## trigonal TiNbB₄ (P3̄m1)
LDA results
DOS within ~0.4 eV of EF: 0.260 states/eV per atom

## (112̄0)-oriented rhombohedral Pb₅SSe₂Te₂ surface (R3m), 4.4 Å slab
GGA-PBEsol results
average nearest-neighbour interatomic distance: 2.821 Å
z_max − z_min of the slab's atomic positions: 2.430 Å
shortest interatomic distance d_min: 2.697 Å

## ilmenite-type ZnSnO3 (R-3)
SevenNet-l3i5 (machine-learned potential) results
ΔHf: -1.51 eV/atom

## orthorhombic HfZr₃N₄ (Imm2), neutral zirconium vacancy defect (VZr) (site 1 of 2), supercell size: 32 atoms
r2SCAN+SOC results
DOS within ~0.4 eV of EF: 0.264 states/eV per atom

## hexagonal MoPBr (P6₃mc), 2D sheet, 2-layer stack
optB88-vdW results
remark: doubtful
work function: 5.87 eV

## (001)-oriented orthorhombic MoB surface, 6.1 Å slab
MACE-MPA-0 (machine-learned potential) results
specific surface energy: 3.21 J m⁻²

## (101̄0)-oriented rhombohedral TiNbC₂ surface (R3̄m), 5.4 Å slab
r²SCAN results
DOS within ~0.2 eV of EF: 0.598 states/eV per atom

## TiAl3-type VPt₃
GGA-PBE results
net magnetic moment μ: 0.15 Bohr magnetons per atom
observed: saturation moment per atom = 0.025 μB (4.2 K, high-field magnetization to 150 kOe)

## tetragonal Al₅P₂As₃ (I4̄m2)
GGA-PBEsol results
computed widest band gap in the vicinity of the Fermi level: 1.301 eV
computed E_gap (HOMO-LUMO): 1.301 eV

## triclinic Sn₃PbGe₄Si₄ (P1)
PET-MAD-S 1.6 (machine-learned potential) results
ΔHf: 0.13 eV/atom

## TiB (Pnma), (001) surface, 6.8 Å film
LDA results
work function: 3.88 eV

## trigonal WMo₃Se₅Te₃ (P3m1)
PBE0@PBE results
computed widest band gap in the vicinity of the Fermi level: 1.607 eV
computed E_gap (HOMO-LUMO): 1.607 eV

## tetragonal YOCl, substitutional strontium on the yttrium site (SrY), 1 of 8 replaced
LDA results
energy of substitution: 3.93 eV

## (112̄0)-oriented hexagonal TaNbN₂ surface (P6̄m2), 4.4 Å slab
GGA-PBEsol results
specific surface energy: 3.36 J m⁻²

## (010)-oriented monoclinic Al₅InP₆ surface (Cm), 5.9 Å slab
HSE results
computed Eg (direct): 1.154 eV

## (112̄0)-oriented trigonal MgCdTe₂ surface (P3m1), 9.2 Å slab
r²SCAN results
specific surface energy: 0.29 J m⁻²

## 2H beta-GaSe, 2D sheet, 3-layer stack
LDA results
computed energy band gap: 1.18 eV
observed: GaSe (P63/mmc): band gap = 3.5 eV (film, doped, 1 layer, 77 K, scanning tunnelling spectroscopy)

## (110)-oriented chalcopyrite MgSiN₂ surface, 8.2 Å slab
GGA-PBE results
electron affinity: 2.83 eV

## rhombohedral CdZnSSe (R3m), neutral zinc vacancy defect (VZn), supercell size: 28 atoms
GGA-PBEsol results
remark: doubtful: the moment doesn't fit the electron count, so bands are partly filled on this k-mesh
net spin magnetisation per cell: 0.576 μ_B
maximum site-projected spin moment: 0.068 μ_B

## beta-Sn₃N₄
GGA-PBE results
lowest q = 0 optical phonon frequency ν_opt (minus sign if imaginary): 48.52 cm-1

## RuFeNiAl (F-43m)
GGA-PBE results
cell length a: 5.881 Å

## Li18SbAs5 (P-62m)
GGA-PBEsol results
directionally averaged hole effective mass (harmonic mean): 0.461 m_0
ΔE_mix vs. P63/mmc Li₃Sb and P63/mmc Li₃As: 6.124 meV/atom

## (112̄0)-oriented rhombohedral Y₂CoAgSb₂ surface (R3m), 4.6 Å slab
GGA-PBEsol results
specific surface energy: 1.14 J m⁻²

## (010)-oriented orthorhombic In₂GaSb₂As surface (Imm2), 13.3 Å slab
GGA-PBEsol results
average nearest-neighbour interatomic distance: 2.620 Å
z_max − z_min of the slab's atomic positions: 11.44 Å
shortest interatomic distance d_min: 2.562 Å

## (010)-oriented orthorhombic TiGeO₄ surface (Cmmm), 12.9 Å slab
r2SCAN+rVV10 results
electron affinity: 6.43 eV

## (010)-oriented FeB-type TiSi surface (Pnma), 9.1 Å slab
GGA-PBE results
average nearest-neighbour interatomic distance: 2.461 Å
z_max − z_min of the slab's atomic positions: 7.503 Å
shortest interatomic distance d_min: 2.382 Å

## monoclinic InAl₅N₆ (Cm), substitutional carbon on the nitrogen site (CN) (site 1 of 6), 1 of 18 replaced
r²SCAN results
cell length a: 11.71 Å
b: 3.186 Å
c-axis lattice parameter: 7.492 Å
doped-site bond distance d_avg, averaged over the 4 nearest neighbours: 2.015 Å
relative change in volume per atom: 0.889 %

## (101̄0)-oriented wurtzite AlP surface (P6₃mc), 16.7 Å slab
GGA-PBEsol results
electron affinity: 3.98 eV

## MgZnO2 (R-3m), (10-10) surface, 4.3 Å film
GGA-PBEsol results
average nearest-neighbour interatomic distance: 1.890 Å
z_max − z_min of the slab's atomic positions: 4.430 Å
shortest interatomic distance d_min: 1.755 Å

## (100)-oriented orthorhombic WIrO₄ surface (Cmmm), 13.1 Å slab
GGA-PBE results
remark: doubtful: it includes the strain energy of another functional's geometry
specific surface energy: 1.62 J m⁻²

## NiCoPd (P3m1), (11-20) surface, 5.3 Å film
GGA-PBE results
DOS within ~0.2 eV of EF: 1.245 states/eV per atom
spin polarisation near the Fermi level: -76.75 %
maximum site-projected spin moment: 2.064 μ_B

## orthorhombic WMoTe₄ (Pmma), 2D sheet, layer count 1
revTPSS results
electron affinity: 3.72 eV